PBEsol run on cubic perovskite LaCoO3, at 1.5 gigapascals finished: lattice parameter a = 3.768 Å, ρ = 7.628 g/cm³, mean NN distance = 2.040 Å, minimum distance from Co to its nearest neighbors = 1.884 Å, longest Co–X distance (X = first-shell neighbor) = 1.884 Å, volume change = -0.691 %; vs observed: LaCoO3 (Pm-3m) at ambient pressure: a = 3.82 Å (diffraction); LaCoO3 (R-3c) at ambient pressure: density = 7280 kg/m³ (298 K, from lattice constants)
PBE+D3(BJ) run on TaMo3S8 in Imm2, no. 44 finished: lattice parameter a = 3.191 Å, unit cell dimension b = 23.89 Å, lattice parameter c = 5.530 Å, ρ = 5.713 g/cm³, mean NN distance = 2.410 Å, minimum distance from S to its nearest neighbors = 2.407 Å
r²SCAN run on Zr2Rh in I4/mcm, no. 140, -0.75% biaxial strain parallel to (001) finished: lattice parameter a = 6.444 Å, lattice parameter c = 5.700 Å, ρ = 8.008 g/cm³, mean NN distance = 2.790 Å, minimum distance from Rh to its nearest neighbors = 2.790 Å, longest Rh–X distance (X = first-shell neighbor) = 2.850 Å; vs observed: unstrained Zr2Rh (I4/mcm): a = 6.496, c = 5.605 Å
rev-vdW-DF2 run on Ge2SSe in P2_1/m, no. 11, -0.75% [010] uniaxial strain finished: lattice parameter a = 4.388 Å, unit cell dimension b = 3.760 Å, lattice parameter c = 10.75 Å, ρ = 4.800 g/cm³, mean NN distance = 2.494 Å, minimum distance from Se to its nearest neighbors = 2.578 Å
PBE run on V6Ag6Zn in R-3m, no. 166 finished: lattice parameter a = 5.295 Å, lattice parameter c = 27.07 Å
PBEsol run on Si2CGe in Pm, at 1.5 GPa finished: lattice parameter a = 5.750 Å, unit cell dimension b = 3.445 Å, lattice parameter c = 6.109 Å, ρ = 3.865 g/cm³, mean NN distance = 2.044 Å, minimum distance from Si to its nearest neighbors = 1.911 Å
rev-vdW-DF2 run on TaSnPtS6 in P3m1, no. 156, -3% [1-100] uniaxial strain finished: lattice parameter a = 3.465 Å, lattice parameter c = 17.12 Å, ρ = 6.291 g/cm³, mean NN distance = 2.466 Å, minimum distance from Pt to its nearest neighbors = 2.376 Å, longest Pt–X distance (X = first-shell neighbor) = 2.393 Å
PBEsol run on MgS in P6_3mc, no. 186, at 1.5 gigapascals finished: lattice parameter a = 3.969 Å, lattice parameter c = 25.79 Å, ρ = 2.128 g/cm³, mean NN distance = 2.425 Å, minimum distance from Mg to its nearest neighbors = 2.422 Å, longest Mg–X distance (X = first-shell neighbor) = 2.430 Å; vs observed: MgS (cubic, Fm-3m) at ambient pressure: density = 2.68 g/cm³ (theoretical density)
PBE run on wurtzite BN, at 8 gigapascals finished: lattice parameter a = 2.535 Å, lattice parameter c = 4.192 Å, ρ = 3.533 g/cm³, mean NN distance = 1.555 Å, minimum distance from N to its nearest neighbors = 1.555 Å, longest N–X distance (X = first-shell neighbor) = 1.570 Å; vs observed: BN (w-BN, P63mc) at ambient pressure: a = 2.55, c = 4.213 Å (298 K, X-ray structural analysis); BN (wurtzite, P63mc) at ambient pressure: density = 3.48 g/cm³ (300 K)
PBE run on SnSi4C5 in P3m1, +0.5% biaxial strain in the (11-20) plane finished: lattice parameter a = 3.204 Å, lattice parameter c = 13.21 Å, ρ = 4.132 g/cm³, mean NN distance = 1.915 Å, minimum distance from Sn to its nearest neighbors = 2.072 Å, longest Sn–X distance (X = first-shell neighbor) = 2.225 Å
r²SCAN run on Hf5Ga3 in P6_3/mcm, no. 193, -2.4% biaxial strain parallel to (0001) finished: lattice parameter a = 7.752 Å, lattice parameter c = 5.758 Å, ρ = 12.21 g/cm³, mean NN distance = 2.701 Å, minimum distance from Ga to its nearest neighbors = 2.674 Å, longest Ga–X distance (X = first-shell neighbor) = 3.308 Å; vs observed: unstrained Hf5Ga3 (P63/mcm): a = 7.96, c = 5.678 Å (powder X-ray diffraction)
r²SCAN run on InPbSi in P6_3/mmc, no. 194, at 0.5 gigapascals finished: lattice parameter a = 5.167 Å, lattice parameter c = 6.331 Å, ρ = 7.941 g/cm³, mean NN distance = 3.044 Å, minimum distance from Pb to its nearest neighbors = 2.983 Å, longest Pb–X distance (X = first-shell neighbor) = 3.377 Å
PBEsol run on HfZrVSe6, 2D form finished: lattice parameter a = 4.127 Å, mean NN distance = 2.671 Å, out-of-plane distance between the outermost atoms = 10.80 Å, minimum distance from Se to its nearest neighbors = 2.569 Å, longest Se–X distance (X = first-shell neighbor) = 2.971 Å
rVV10 run on Mo2SeTe3 in P3m1, no. 156, +1% [0001] uniaxial strain finished: lattice parameter a = 3.534 Å, lattice parameter c = 14.09 Å, ρ = 7.125 g/cm³, mean NN distance = 2.705 Å, minimum distance from Se to its nearest neighbors = 2.602 Å, longest Se–X distance (X = first-shell neighbor) = 2.602 Å
PBEsol run on Pb4Sn2Se4TeS in Amm2, no. 38 finished: lattice parameter a = 6.095 Å, unit cell dimension b = 6.096 Å, lattice parameter c = 18.27 Å, ρ = 7.545 g/cm³, mean NN distance = 2.944 Å
PBEsol run on TiSi2-type TiGe2 finished: lattice parameter a = 4.993 Å, unit cell dimension b = 8.527 Å, lattice parameter c = 8.734 Å, ρ = 6.900 g/cm³, mean NN distance = 2.610 Å, minimum distance from Ge to its nearest neighbors = 2.610 Å; vs observed: a = 8.611, b = 5.031, c = 8.789 Å (powder XRD, on the paper's own axes), density = 6.69 g/cm³ (TiSi2 type, X-ray)
PBE run on NbCrP in Pnma finished: lattice parameter a = 6.282 Å, unit cell dimension b = 3.541 Å, lattice parameter c = 7.394 Å; vs observed: a = 6.228, b = 3.526, c = 7.378 Å (orthorhombic TiNiSi-type, single crystal, 300 K, Pnma setting, single-crystal x-ray diffraction, on the paper's own axes)
PBEsol run on Ti3Co3Ge2Si in P-6, no. 174, at 12 gigapascals finished: lattice parameter a = 5.917 Å, lattice parameter c = 3.662 Å, ρ = 7.385 g/cm³, mean NN distance = 2.354 Å, minimum distance from Ge to its nearest neighbors = 2.316 Å, longest Ge–X distance (X = first-shell neighbor) = 2.578 Å
PBE run on AgAuCd2Sb2 in R3m, no. 160 finished: lattice parameter a = 4.723 Å, lattice parameter c = 23.12 Å, ρ = 8.624 g/cm³, mean NN distance = 2.888 Å
PBEsol run on La2FeAlO6 in P4/mmm, no. 123 finished: lattice parameter a = 3.773 Å, lattice parameter c = 7.614 Å, ρ = 6.994 g/cm³, mean NN distance = 2.041 Å
PBE run on NaBiTi2O6 in P4mm, no. 99 finished: lattice parameter a = 5.365 Å, lattice parameter c = 4.629 Å, ρ = 5.279 g/cm³, mean NN distance = 1.959 Å; vs observed: Na0.5Bi0.5TiO3 (alloy, rhombohedral perovskite, R3c): density = 6.01 g/cm³ (ceramic, X-ray density, powder XRD Rietveld)
PBEsol run on chalcopyrite CuInSe2 in I-42d, no. 122, +1% biaxial strain parallel to (001) finished: lattice parameter a = 5.825 Å, lattice parameter c = 11.45 Å, ρ = 5.749 g/cm³, mean NN distance = 2.457 Å, minimum distance from Cu to its nearest neighbors = 2.402 Å, longest Cu–X distance (X = first-shell neighbor) = 2.402 Å; vs observed: unstrained CuInSe2 (chalcopyrite, I-42d): a = 5.773, c = 11.55 Å (300 K), density = 5.77 g/cm³
PBE+U run on K2V3O8 in P4bm finished: lattice parameter a = 9.025 Å, lattice parameter c = 5.501 Å; vs observed: a = 8.87, c = 5.2 Å (fresnoite structure, tetragonal, 300 K, diffraction)
PBE run on VRuSi in Ima2 finished: lattice parameter a = 6.914 Å, unit cell dimension b = 11.06 Å, lattice parameter c = 6.389 Å
PBE run on Cu2InGaO4 in P-6m2, no. 187 finished: lattice parameter a = 3.186 Å, lattice parameter c = 23.29 Å, ρ = 6.091 g/cm³, mean NN distance = 1.923 Å
PBEsol run on YGaAl6N8 in C2/m, no. 12 finished: lattice parameter a = 9.304 Å, unit cell dimension b = 4.331 Å, lattice parameter c = 8.310 Å, ρ = 4.791 g/cm³, mean NN distance = 1.993 Å, conventional unit cell angle β = 116.4 deg
PBE run on RuCo3Si8 in R-3m, at 5 GPa finished: lattice parameter a = 3.753 Å, lattice parameter c = 38.48 Å, ρ = 5.333 g/cm³, mean NN distance = 2.292 Å, minimum distance from Si to its nearest neighbors = 2.242 Å, longest Si–X distance (X = first-shell neighbor) = 2.688 Å
PBE run on Ti5Sn3 in P63/mcm, +2.4% biaxial strain in the (0001) plane finished: lattice parameter a = 8.271 Å, lattice parameter c = 5.391 Å, ρ = 6.192 g/cm³, mean NN distance = 2.791 Å, minimum distance from Sn to its nearest neighbors = 2.823 Å, longest Sn–X distance (X = first-shell neighbor) = 3.248 Å; vs observed: unstrained Ti5Sn3 (P63/mcm): a = 8.047, c = 5.451 Å (X-ray diffraction)
PBEsol run on LuScSi2O7 in C2, no. 5, +3% biaxial strain parallel to (001) finished: lattice parameter a = 6.793 Å, unit cell dimension b = 8.875 Å, lattice parameter c = 4.571 Å, ρ = 4.801 g/cm³, mean NN distance = 1.734 Å, minimum distance from Si to its nearest neighbors = 1.641 Å
r²SCAN run on Ag6InSn in Pmm2, +1.5% biaxial strain in the (100) plane finished: lattice parameter a = 2.978 Å, unit cell dimension b = 9.635 Å, lattice parameter c = 5.435 Å, ρ = 9.377 g/cm³, mean NN distance = 2.909 Å, minimum distance from Ag to its nearest neighbors = 2.874 Å
PBEsol run on Fe2CoNi2 in R-3m, no. 166, -0.75% biaxial strain parallel to (0001) finished: lattice parameter a = 2.443 Å, lattice parameter c = 30.73 Å, ρ = 9.028 g/cm³, mean NN distance = 2.443 Å, minimum distance from Fe to its nearest neighbors = 2.443 Å, longest Fe–X distance (X = first-shell neighbor) = 2.564 Å
PBE run on Zr5CoSb3 in P63/mcm finished: lattice parameter a = 8.637 Å, lattice parameter c = 5.796 Å